Simulation summary

With G0W0 from HSE06, we obtain for BaPtI6 (space group R-3) a least direct gap by G0W0 from HSE06 of 2.65 eV and an excess of the least direct gap over the band gap by G0W0 from HSE06 of 0.11 eV.
With G0W0 from HSE06, we obtain for orthorhombic Y$_{3}$GaO$_{6}$ (space group Cmc2$_{1}$, orthorhombic) a least direct gap by G0W0 from HSE06 of 6.61 eV and an excess of the least direct gap over the band gap by G0W0 from HSE06 of 0.16 eV. Experimentally, Y3GaO6 (Cmc21) has a band gap of 5.49 eV (powder, UV-visible absorption).